{"formula": "intermetallic ReMn3Zn4", "sg": "P4/mmm", "xc": "MACE-MPA-0 (machine-learned potential)", "remark": "without LO-TO splitting", "maximum zone-center phonon frequency (no LO-TO splitting) [cm^-1]": 246}
{"formula": "nickel antimonide Ni3Sb", "sg": "P63/mmc", "xc": "PET-OMAD-S (machine-learned potential)", "remark": "without LO-TO splitting", "maximum zone-center phonon frequency (no LO-TO splitting) [cm^-1]": 268}
{"formula": "ordered AlSe0.5S0.5", "sg": "P-6m2", "case": "biaxially strained by -1.5% in the (0001) plane", "xc": "PET-OMAD-S+D3(BJ) (machine-learned potential)", "remark": "without LO-TO splitting", "maximum zone-center phonon frequency (no LO-TO splitting) [cm^-1]": 493}
{"formula": "AlIn3As4", "sg": "P-43m", "xc": "vdW-DF-C09", "remark": "without LO-TO splitting", "maximum zone-center phonon frequency (no LO-TO splitting) [cm^-1]": 329}
{"formula": "Cs2SnI6", "sg": "Fm-3m", "case": "-1.5% biaxial strain in the (001) plane", "xc": "PBEsol", "remark": "without LO-TO splitting", "maximum zone-center phonon frequency (no LO-TO splitting) [cm^-1]": 160}
{"formula": "BiVO4", "sg": "Cmmm", "xc": "PET-OMat-S (machine-learned potential)", "remark": "without LO-TO splitting", "maximum zone-center phonon frequency (no LO-TO splitting) [cm^-1]": 649, "measured": "BiVO4 (monoclinic fergusonite-type (scheelite-derived), C2/c): highest zone-centre phonon 830 cm⁻¹ (single crystal, 300 K, Raman spectroscopy)"}
{"formula": "magnesium oxide MgO", "sg": "P42/mnm", "case": "at the lattice parameters of ZnO", "xc": "PBEsol", "remark": "without LO-TO splitting", "maximum zone-center phonon frequency (no LO-TO splitting) [cm^-1]": 612, "measured": "unstrained MgO (rocksalt, Fm-3m): highest zone-centre phonon 396 cm⁻¹ (single crystal, 300 K, infrared spectroscopic ellipsometry)"}
{"formula": "niobium phosphide NbP", "sg": "I41md", "case": "biaxially strained by +1.6% in the (001) plane", "xc": "r2SCAN", "remark": "without LO-TO splitting", "maximum zone-center phonon frequency (no LO-TO splitting) [cm^-1]": 385, "measured": "unstrained NbP (non-centrosymmetric body-centred tetragonal (NbAs type), I41md): highest zone-centre phonon 389.2 cm⁻¹ (single crystal, 300 K, polarized micro-Raman)"}
{"formula": "B1 AgBr", "case": "biaxially strained by +0.5% in the (111) plane", "xc": "PET-MAD-S 1.6+D3(BJ) (machine-learned potential)", "remark": "without LO-TO splitting", "maximum zone-center phonon frequency (no LO-TO splitting) [cm^-1]": 87, "measured": "unstrained AgBr (Fm-3m): highest zone-centre phonon 79 cm⁻¹ (290 K, far-infrared reflection)"}
{"formula": "CN2VW2", "sg": "P3m1", "xc": "PET-OMat-S (machine-learned potential)", "remark": "without LO-TO splitting", "maximum zone-center phonon frequency (no LO-TO splitting) [cm^-1]": 687}
{"formula": "MgGaCH", "sg": "P4/mmm", "xc": "PBEsol", "remark": "without LO-TO splitting", "maximum zone-center phonon frequency (no LO-TO splitting) [cm^-1]": 758}
{"formula": "scandium niobium hydride ScNbH2", "sg": "Pmmm", "case": "ε_[100] = +1.6%, uniaxial", "xc": "MACE-MPA-0 (machine-learned potential)", "remark": "without LO-TO splitting", "maximum zone-center phonon frequency (no LO-TO splitting) [cm^-1]": 1347}
{"formula": "Cd2Bi", "sg": "P63/mmc", "xc": "PET-OMAD-S (machine-learned potential)", "remark": "without LO-TO splitting", "maximum zone-center phonon frequency (no LO-TO splitting) [cm^-1]": 115}
{"formula": "SnSiO4", "sg": "R-3m", "xc": "rigid-ion Morse (force field)", "remark": "without LO-TO splitting", "maximum zone-center phonon frequency (no LO-TO splitting) [cm^-1]": 1100}
{"formula": "ordered CoGa0.5Al0.5", "sg": "P4/mmm", "case": "biaxially strained by -0.8% in the (100) plane", "xc": "PET-MAD-S 1.6 (machine-learned potential)", "remark": "without LO-TO splitting", "maximum zone-center phonon frequency (no LO-TO splitting) [cm^-1]": 395}
{"formula": "intermetallic PtCu5", "sg": "P2/m", "xc": "MACE-MPA-0 (machine-learned potential)", "remark": "without LO-TO splitting", "maximum zone-center phonon frequency (no LO-TO splitting) [cm^-1]": 237}